crystal  symmetry  case  expt.  method  remark  result
ordered Mg$_{0.5}$Zn$_{0.5}$Se  P3m1  -  -  PBEsol  -  lowest optical-branch frequency at the BZ center (negative for an imaginary mode) 50.10 1/cm; average electronic part of the relative permittivity 5.978; directionally averaged long-wavelength refractive index 2.445
antifluorite Mg$_2$Ge  -  -  shear modulus 46.9 GPa (single crystal, isotropic average of measured single-crystal elastic constants), C11 117.9 GPa (sound velocities), C12 23 GPa (single crystal, 298 K, adiabatic), C44 47 GPa (single crystal, 298 K, adiabatic)  r2SCAN  -  polycrystalline shear modulus in the Voigt-Reuss-Hill approximation 48.82 GPa; modulus of elasticity (Hill average) 113.8 GPa; elastic tensor component C$_{11}$ 124.0 GPa; elastic tensor component C$_{12}$ 23.00 GPa; elastic tensor component C$_{44}$ 47.75 GPa
Zr$_3$C$_2$  P6$_3$/mmc  -  -  PBE  -  E$_f$ -0.8 eV/atom
ordered Ta$_5$Ge$_{1.5}$Si$_{1.5}$  Fmm2  +3% uniaxial strain along [001]  -  PBE  -  density of states within about 0.4 eV of the Fermi energy 0.504 states/eV per atom; energy difference ΔE with respect to the unstrained lattice 13.26 meV per atom; σ (uniaxial, tension positive) 8.559 GPa
ordered WGe$_{0.5}$Si$_{1.5}$  Aem2  -  -  LDA  -  V/N 14 Å^3/atom
AlYO$_3$  P3m1  -  -  PBE  -  direction-averaged hole mass m$_h$ (harmonic mean) 1.387 mₑ
MgAl2PbO6  P4/mmm  -  -  MACE-MPA-0 (machine-learned potential)  -  lowest optical-branch frequency at the BZ center (negative for an imaginary mode) -158.9 1/cm
Al$_2$B$_3$N$_4$P  Cm  at 6 GPa  -  LDA  -  V/N 10 Å^3/atom
BAlP$_2$  R3m  -  -  HSE06@PBE  -  computed direct gap E$_g$,dir 2.371 eV
MoReTe$_4$  P$\bar{6}$m2  -  -  r2SCAN  doubtful: it includes the strain energy of another functional's geometry  E$_f$ 0.0 eV/atom
W$_2$MoSi$_6$  C222  +0.5% biaxial strain in the (010) plane  -  PBEsol  -  largest Mo–ligand distance in the first coordination shell 2.664 Å; ε$_{zz}$ (z normal to the (010) plane) -0.251 %
Hf$_2$ZrC$_2$N  P$\bar{3}$m1  on the lattice of Hf2TaC2N  -  PBEsol  -  density of states within about 0.2 eV of the Fermi energy 0.161 states/eV per atom; polarization-averaged intraband plasma energy 5.519 eV; Drude plasma frequency for light polarized in the basal plane 5.963 eV; ω$_p$ ∥ c 4.502 eV; mean ρ$_0$ × λ over crystal directions 14.85 10⁻¹⁶ Ω m²; ρλ figure of merit for basal-plane transport 12.75 10⁻¹⁶ Ω m²
TaW4N5  P-6m2  -  -  PET-OMat-S (machine-learned potential)  without LO-TO splitting  highest phonon wavenumber at q = 0 (without LO–TO splitting) 474 1/cm
ordered Zr$_{0.5}$Ti$_{0.5}$O$_2$  Cmmm  +2% uniaxial strain along [100]  -  vdW-DF  -  V/N 12 Å^3/atom
ordered Na$_{0.5}$Li$_{0.5}$S  P6$_3$/mmc  +0.8% uniaxial strain along [1-100]  -  PBE  -  computed direct gap E$_g$,dir 0.876 eV
Ge$_2$In$_2$STe$_4$  Cm  at 4 GPa  -  LDA  -  density of states within about 0.2 eV of the Fermi energy 0.325 states/eV per atom